DFT results

CdTaVO6 (Cm), (010) surface, 5.5 Å film; DFT (PBE); electron affinity 5.28 eV
zinc-blende BeTe (110), 17.8 Å film; revPBE; surface energy γ 0.41 J/m2
orthorhombic CoAl₆ (Immm, no. 71); DFT (r2SCAN); average DOS within approximately ±0.2 eV of the Fermi level 0.311 states/eV per atom
InVO4 (Cmcm); PET-OMAD-S (machine-learned potential); average volume per atom 13.6 Å³ per atom [experimental value: volume = 13.53 Å³/atom (diffraction)]
rhombohedral In₂AlGaO₆ (R3, no. 146); HSE06@PBE; computed band gap Eg 3.38 eV
rhombohedral AlCu (10-11) (R-3m, no. 166), 9.6 Å film; DFT (PBE); avg. NN distance rNN 2.489 Å; geometric slab thickness excluding atomic radii 8.486 Å; shortest interatomic distance 2.481 Å
monoclinic HfZrS₂Te₂ (Pm, no. 6), nanosheet, 2 layers; DFT-LDA (remark: doubtful: the k-mesh, or the interpolation on it, may be too coarse); average DOS within approximately ±0.2 eV of the Fermi level 0.211 states/eV per atom
RhAl3 (Pm-3m), (111) surface, 13.3 Å film; WC (remark: doubtful: it includes the strain energy of another functional's geometry); surface energy γ 0.71 J/m2
HfZrSi2SeS (Imm2); DFT (PBE) (remark: doubtful: it includes the strain energy of another functional's geometry); ΔE_mix vs. P4mm Zr₂Si₂SeS and P4mm Hf₂Si₂SeS -0.469 meV atom⁻¹
trigonal SiGe (P-3m1, no. 164), arsenic dopant on a germanium site (AsGe) (site 2 of 3), 1 in 24; DFT (PBE); unit-cell parameter a 3.963 Å; unit-cell parameter c 19.51 Å; avg. dopant–NN distance (4 neighbors) 2.471 Å; lattice volume change on a per-atom basis 0.217 %
orthorhombic Sn₃Ge₂Pb (010) (Imm2, no. 44), 6.7 Å film; PET-OMAD-S (machine-learned potential); surface energy γ 0.67 J/m2
trigonal GaAlAs₂ (P3m1, no. 156), tin dopant on an arsenic site (SnAs) (site 1 of 6), 1 in 18; DFT (r2SCAN); unit-cell parameter a 4.011 Å; unit-cell parameter c 19.98 Å; avg. dopant–NN distance (4 neighbors) 2.614 Å; lattice volume change on a per-atom basis 1.571 %